Calculated properties

[r2SCAN+D4] triclinic KAg2SbS3 [P-1, no. 2]: volume = 24.5 A^3/atom; vs experimental value: volume = 24.70 Å³/atom (293 K, diffraction)
[B3LYP] FeBr2 [P-3m1] (remark: it relaxed far from the starting structure): volume = 38.7 A^3/atom; vs experimental value: volume = 25.63 Å³/atom (293 K, diffraction)
[LDA] HoPt2 [Fd-3m]: volume = 17.6 A^3/atom; vs experimental value: volume = 18.23 Å³/atom (diffraction)
[vdW-DF2] Heusler Co2FeGa: volume = 12.6 A^3/atom; vs experimental value: volume = 11.80 Å³/atom (diffraction)
[revPBE+D3] brownmillerite Sr2Co2O5 [Ima2, no. 46]: volume = 13.1 A^3/atom; vs experimental value: volume = 13.36 Å³/atom (diffraction)
[r2SCAN] Nd10OSe14 [I41/acd]: volume = 25.7 A^3/atom; vs experimental value: volume = 25.10 Å³/atom (293 K, diffraction)
[r2SCAN+D3] rhombohedral Bi2MnTe4 [R-3m, no. 166] (remark: D3 may have made this false): volume = 31.9 A^3/atom; vs experimental value: volume = 31.69 Å³/atom (diffraction)
[BLYP] GdPt2 [Fd-3m]: volume = 20.3 A^3/atom; vs experimental value: volume = 18.54 Å³/atom (diffraction)
[SCAN] hexagonal Sc5Ge3 [P63/mcm, no. 193]: volume = 19.9 A^3/atom
[r2SCAN] cubic CoO [Fm-3m, no. 225]: volume = 9.5 A^3/atom; vs experimental value: volume = 9.71 Å³/atom (diffraction)
[LAK] tetragonal Rh2FeSn [I4/mmm, no. 139]: volume = 15.8 A^3/atom
[r2SCANh] cubic FeAl [Pm-3m, no. 221]: volume = 13.1 A^3/atom; vs experimental value: volume = 12.32 Å³/atom (diffraction)
[AM05] Cr2AlC MAX phase: volume = 10.8 A^3/atom
[rVV10] orthorhombic perovskite NaOsO3: volume = 11.2 A^3/atom
[r2SCAN] orthorhombic Ba2YInSe5 [Cmc21, no. 36]: volume = 30.6 A^3/atom; vs experimental value: volume = 29.37 Å³/atom (153 K, diffraction)
[B3LYP] NaCl-type CaTe: volume = 33.8 A^3/atom; vs experimental value: volume = 31.93 Å³/atom (diffraction)